First-principles data

When MgAg2SiSSe3 [Cm] is calculated with r²SCAN, the harmonic average of the effective mass of holes over crystal directions is 0.826 m_e.
We ran mBEEF on Sn3S4Se2 [C2/m] (remark: doubtful) and found that its harmonic average of the effective mass of holes over crystal directions is 0.532 m_e.
When KTlS [P3m1] is calculated with r²SCAN, the harmonic average of the effective mass of holes over crystal directions is 1.145 m_e.
We ran HSE on Sr4PBiO [I4mm] (remark: doubtful) and found that its harmonic average of the effective mass of holes over crystal directions is 0.326 m_e.
When Al$_{2}$BP$_{2}$As [P3m1] is calculated with GGA-PBEsol, the harmonic average of the effective mass of holes over crystal directions is 0.280 m_e, the Hill shear modulus is 54.73 GPa, the VRH Young's modulus is 137.6 GPa, the elastic modulus C$_{11}$ is 167.7 GPa and the elastic modulus C$_{12}$ is 50.74 GPa.
We ran mTASK on Zn$_{3}$CdO$_{2}$SeS [P1] and found that its harmonic average of the effective mass of holes over crystal directions is 0.602 m_e.
We ran r²SCAN+D3(BJ)-ATM on Cu$_{2}$AlGaSTe$_{3}$ [P1] and found that its harmonic average of the effective mass of holes over crystal directions is 0.300 m_e.
We ran OFR2 on Cu$_{3}$AgCl$_{4}$ [I-42m] and found that its harmonic average of the effective mass of holes over crystal directions is 0.767 m_e.
We ran mBEEF on Rb$_{2}$HfBr$_{6}$ [Fm-3m] (remark: doubtful) and found that its harmonic average of the effective mass of holes over crystal directions is 1.479 m_e.
We ran MS-PBEl on Al3AsSb2 [P3m1] and found that its harmonic average of the effective mass of holes over crystal directions is 0.222 m_e.
When Al$_{4}$BAs$_{5}$ [R3m] is calculated with TASK, the harmonic average of the effective mass of holes over crystal directions is 0.239 m_e.
We ran GGA-PBEsol on CdBe$_{3}$Te$_{4}$ [Pmm2] (remark: doubtful) and found that its harmonic average of the effective mass of holes over crystal directions is 0.328 m_e.
We ran r²SCAN+D3(BJ) on YAgS$_{2}$ [P2/m] and found that its harmonic average of the effective mass of holes over crystal directions is 0.445 m_e.
When Sn$_{3}$PtS$_{4}$Se$_{2}$Te$_{2}$ [Cm] is calculated with r²SCAN+D3(BJ), the harmonic average of the effective mass of holes over crystal directions is 0.497 m_e, the maximum zone-centre vibrational frequency of the computational cell is 301.0 1/cm and the E$_{mix}$ (ref. Pt$_{2}$S$_{2}$SeTe and Sn$_{2}$S$_{2}$SeTe, both Pm) is -21.64 meV atom⁻¹.
We ran GGA-PBEsol on Na$_{4}$ZnSb$_{2}$ [R-3m] and found that its harmonic average of the effective mass of holes over crystal directions is 0.545 m_e, its Hill shear modulus is 6.95 GPa, its VRH Young's modulus is 18.45 GPa, its elastic modulus C$_{11}$ is 35.53 GPa and its elastic modulus C$_{12}$ is 8.18 GPa.
We ran r²SCAN on Al$_{2}$SiSe [I-42d] and found that its harmonic average of the effective mass of holes over crystal directions is 0.565 m_e.
Experimentally, YNiBi (F-43m) at ambient pressure has a hole mass of 0.4 m_e (powder, 300 K, density-of-states mass from Seebeck and Hall data). When half-Heusler YNiBi [F-43m] (external pressure of 8 GPa) is calculated with DFT-LDA (remark: doubtful: the gap is so narrow that the bands may be inverted), the harmonic average of the effective mass of holes over crystal directions is 0.239 m_e.
When Na$_{2}$MoO$_{2}$Te$_{2}$ [C2/c] is calculated with HSE (remark: doubtful), the harmonic average of the effective mass of holes over crystal directions is 1.104 m_e.
We ran GGA-PBEsol on n = 2 Ruddlesden–Popper Ba$_{3}$Hf$_{2}$S$_{7}$ and found that its harmonic average of the effective mass of holes over crystal directions is 0.764 m_e, its Hill shear modulus is 34.84 GPa, its VRH Young's modulus is 89.22 GPa, its elastic modulus C$_{11}$ is 145.9 GPa and its elastic modulus C$_{12}$ is 28.17 GPa.
When Na$_{4}$CdN$_{2}$ [R-3m] is calculated with GGA-PBEsol (remark: doubtful: the gap is so narrow that the bands may be inverted), the harmonic average of the effective mass of holes over crystal directions is 2.412 m_e.
We ran r²SCAN on Ga$_{4}$SiO$_{4}$ [I-4] and found that its harmonic average of the effective mass of holes over crystal directions is 2.332 m_e.
We ran r²SCAN on MgCdHg$_{2}$Se$_{4}$ [I-42m] and found that its harmonic average of the effective mass of holes over crystal directions is 0.191 m_e.
When Cs$_{4}$ZnSb$_{2}$ [R-3m] is calculated with GGA-PBEsol, the harmonic average of the effective mass of holes over crystal directions is 1.100 m_e, the Hill shear modulus is 4.69 GPa, the VRH Young's modulus is 12.34 GPa, the elastic modulus C$_{11}$ is 18.36 GPa and the elastic modulus C$_{12}$ is 7.76 GPa.
We ran DFT-LDA on Si3GeS4Se4 [P1] (remark: doubtful) and found that its harmonic average of the effective mass of holes over crystal directions is 1.378 m_e.